Calculations on AuAlS2 (P63/mmc, No. 194) (at 600 K) with r2SCAN yield a κ_L along a of 6.5 W m-1 K-1, a b-axis lattice thermal conductivity of 6.5 W m-1 K-1 and a lattice part of the thermal conductivity along c of 11 W m-1 K-1.
With r2SCAN, we obtain for Zn2AlAsO6 (C2/c) (at 300 K) a κ_ph of 11 W m-1 K-1, a κ_L (isotopically pure) of 11 W m-1 K-1, a lattice thermal conductivity at a crystallite size of 100 nm of 5.6 W m-1 K-1, a lattice thermal diffusivity α_L of 3.9 mm²/s, a C_V per unit volume of 2.91 MJ/(m³ K) and an anharmonic phonon linewidth as a percentage of phonon frequency (weighted by heat capacity) of 1.5.
Calculations on Sr2LaSbO6 (R-3, No. 148) (at 300 K) with r2SCAN yield a κ_ph of 1.4 W m-1 K-1, a κ_L (isotopically pure) of 1.4 W m-1 K-1, a lattice thermal conductivity at a crystallite size of 100 nm of 1.3 W m-1 K-1, a lattice thermal diffusivity α_L of 0.64 mm²/s, a C_V per unit volume of 2.24 MJ/(m³ K) and an anharmonic phonon linewidth as a percentage of phonon frequency (weighted by heat capacity) of 7.4.
With r2SCAN, we obtain for SrBON (P21/c, No. 14) (at 300 K) a κ_L along a of 2.3 W m-1 K-1, a b-axis lattice thermal conductivity of 2.9 W m-1 K-1 and a lattice part of the thermal conductivity along c of 1.8 W m-1 K-1.
With r2SCAN, we obtain for Rb2Hf3OF12 (R-3m, No. 166) (at 600 K) a κ_L along a of 1.0 W m-1 K-1, a b-axis lattice thermal conductivity of 1.0 W m-1 K-1 and a lattice part of the thermal conductivity along c of 0.58 W m-1 K-1.
With r²SCAN+U, we obtain for Cr2MoSiO6 (P1) (at 600 K) a κ_ph of 5.2 W m-1 K-1, a κ_L (isotopically pure) of 5.2 W m-1 K-1, a lattice thermal conductivity at a crystallite size of 100 nm of 3.9 W m-1 K-1, a lattice thermal diffusivity α_L of 1.4 mm²/s, a C_V per unit volume of 3.77 MJ/(m³ K) and an anharmonic phonon linewidth as a percentage of phonon frequency (weighted by heat capacity) of 3.3.
With r²SCAN+rVV10, we obtain for alpha-SnSe (Pnma) (at 300 K) a κ_L along a of 0.93 W m-1 K-1, a b-axis lattice thermal conductivity of 2.9 W m-1 K-1 and a lattice part of the thermal conductivity along c of 1.4 W m-1 K-1. Measurements on it find a thermal conductivity of 0.74 W/(m K) (polycrystal, 95% dense, 300 K, less the electrons' part, laser flash) and a thermal conductivity of 1.7 W/(m K) (along c, 300 K, PPMS thermal transport option and laser flash).
With r²SCAN+rVV10, we obtain for BaAu2S2 (I41/amd) (at 300 K) a κ_L along a of 1.8 W m-1 K-1, a b-axis lattice thermal conductivity of 1.8 W m-1 K-1 and a lattice part of the thermal conductivity along c of 0.97 W m-1 K-1.
Calculations on AgIn2AsTe2 (I-4m2, No. 119) (at 300 K) with r²SCAN+rVV10 yield a κ_ph of 2.0 W m-1 K-1, a κ_L (isotopically pure) of 2.0 W m-1 K-1, a lattice thermal conductivity at a crystallite size of 100 nm of 1.4 W m-1 K-1, a lattice thermal diffusivity α_L of 1.6 mm²/s, a C_V per unit volume of 1.27 MJ/(m³ K) and an anharmonic phonon linewidth as a percentage of phonon frequency (weighted by heat capacity) of 4.7.
Calculations on CsFe2S3 (Cmcm, No. 63) (at 300 K) with r²SCAN+rVV10 yield a κ_ph of 2.2 W m-1 K-1, a κ_L (isotopically pure) of 2.2 W m-1 K-1, a lattice thermal conductivity at a crystallite size of 100 nm of 1.8 W m-1 K-1, a lattice thermal diffusivity α_L of 1.4 mm²/s, a C_V per unit volume of 1.52 MJ/(m³ K) and an anharmonic phonon linewidth as a percentage of phonon frequency (weighted by heat capacity) of 1.9.
With r²SCAN+rVV10, we obtain for Cs2Ag2HfS4 (C222, No. 21) (at 300 K) a κ_ph of 0.68 W m-1 K-1, a κ_L (isotopically pure) of 0.68 W m-1 K-1, a lattice thermal conductivity at a crystallite size of 100 nm of 0.56 W m-1 K-1, a lattice thermal diffusivity α_L of 0.50 mm²/s, a C_V per unit volume of 1.37 MJ/(m³ K) and an anharmonic phonon linewidth as a percentage of phonon frequency (weighted by heat capacity) of 4.7.
Calculations on AlCr3VS8 (R3m, No. 160) (at 300 K) with r2SCAN yield a κ_ph of 8.1 W m-1 K-1, a κ_L (isotopically pure) of 8.2 W m-1 K-1, a lattice thermal conductivity at a crystallite size of 100 nm of 4.2 W m-1 K-1, a lattice thermal diffusivity α_L of 4.1 mm²/s, a C_V per unit volume of 1.97 MJ/(m³ K) and an anharmonic phonon linewidth as a percentage of phonon frequency (weighted by heat capacity) of 0.88.